Simulation summary

1. SrNiO3 (Pm-3m): r2SCAN meta-GGA total magnetic moment per atom 0.24 μB per atom
2. weberite-type La₃TaO₇, (110)-oriented surface: r2SCAN meta-GGA γ_surf 1.01 J/m²
3. Sr₂Ga₃ (Cmcm): r2SCAN+rVV10 V/N 27.5 Å^3/atom
4. Tb₄FeGa₁₂ (Im3̄m): r2SCAN meta-GGA V/N 18.4 Å^3/atom; vs experiment: volume = 18.45 Å³/atom (298 K, diffraction)
5. LaPd₂In (P6₃/mmc), (101̄6)-oriented surface: r2SCAN meta-GGA γ_surf 1.07 J/m²
6. HfTa2C (Cmmm): r2SCAN meta-GGA formation energy per atom -0.49 eV atom⁻¹
7. ZnBeO₂ (I4̄2d), (103)-oriented surface: r2SCAN+rVV10 γ_surf 1.83 J/m²
8. wolframite-type MgWO₄ (P2/c): perturbation theory (r2SCAN+U) ε_∞ used in AMSET 4.1
9. Ge₅Te₆ (R3̄m): HSE06 hybrid DFT formation energy per atom -0.03 eV atom⁻¹
10. Ca₂SiO₄ (Imma): r2SCAN meta-GGA max. principal κ_L (300 K, BTE, r2SCAN) 7.83 W/(m·K), κ_L(isotopically pure)/κ_L(natural) − 1 (r2SCAN, 300 K) 0.6 %
11. CsMnH₃ (P6₃/mmc), (112̄0)-oriented surface: r2SCAN meta-GGA γ_surf 0.29 J/m²
12. NiTeO4 (P21/c): Boltzmann equation in r2SCAN+U relative contribution of phonon coherences to the lattice thermal conductivity at 300 K (BTE, r2SCAN+U) 1.13 %, mean fractional linewidth ⟨Γ/ω⟩ at T = 300 K from the r2SCAN+U phonon Boltzmann equation 0.91 %
13. Sc₂IrGa (P4/mmm), (103)-oriented surface: r2SCAN meta-GGA γ_surf 1.45 J/m²
14. RbBa₂Bi₂O₇ (I4mm): r2SCAN meta-GGA total magnetic moment per atom 0.00 μB per atom
15. MnNi₆As (P4/mmm), (110)-oriented surface: r2SCAN+rVV10 γ_surf 2.44 J/m²
16. Ba2V2Te2O11 (P21/m): r2SCAN+U V/N 16.4 Å^3/atom; vs experiment: volume = 16.18 Å³/atom (293 K, diffraction)
17. Sr₃In₄Pb (Cmcm): r2SCAN meta-GGA V/N 31.6 Å^3/atom
18. InAsTe₃ (P2₁/c), temperature: 300: r2SCAN meta-GGA max. principal κ_L (300 K, BTE, r2SCAN) 0.46 W/(m·K), direction-averaged phonon thermal conductivity of the isotopically pure crystal at 300 K from the Boltzmann transport equation with r2SCAN 0.35 W/(m·K), four-phonon scattering fraction for heat-carrying modes at 300 K from the Boltzmann transport equation with r2SCAN 19.0 %, phonon mean-free-path at a normalised accumulated thermal conductivity of 0.5 at 300 K (Peierls–Boltzmann equation, r²SCAN) 5.0 nm, κ_ph,a (300 K, r2SCAN BTE) 0.34 W/(m·K), b-axis lattice thermal conductivity at 300 K from the Boltzmann transport equation with r2SCAN 0.31 W/(m·K)
19. K2Nb5O9 (P4/mmm): r2SCAN meta-GGA modulus of rigidity (G) 109 GPa, E 277 GPa
20. Sc₄Bi₃Te (Cmmm): r2SCAN meta-GGA CIELAB a* − b* 0.8
21. Ba₂TeBr₂ (P3̄m1): r2SCAN+rVV10 compression modulus 30 GPa
22. inverse perovskite La₃SnN: r2SCAN meta-GGA modulus of rigidity (G) 44 GPa, E 111 GPa
23. Fe₅Al₆ (Immm), (114)-oriented surface: r2SCAN meta-GGA γ_surf 1.90 J/m²
24. Zr₄RhAg (P4/mmm): r2SCAN meta-GGA V/N 20.4 Å^3/atom